K2NiAs2 (Cmcm): theory against experiment

Volume
- expt.: 26.32 Å³/atom (diffraction)
- calculated, MACE-MPA-0 (machine-learned potential): 27.67 Å³/atom
- calculated, DFT (PBEsol): 25.74 Å³/atom
- calculated, r2SCAN meta-GGA: 26.35 Å³/atom
- calculated, DFT (PBE): 27.3 Å³/atom
- calculated, the learned potential PET-OMATPES, at its own relaxed structure and not DFT's: 26.44 Å³/atom
- calculated, DFT-LDA: 24.17 Å³/atom
- calculated, PET-OMat-S (machine-learned potential): 27.23 Å³/atom
- calculated, PBE0: 26.77 Å³/atom
- calculated, r²SCAN+rVV10: 25.66 Å³/atom
- calculated, PET-OMat-S+D3(BJ) (machine-learned potential): 25 Å³/atom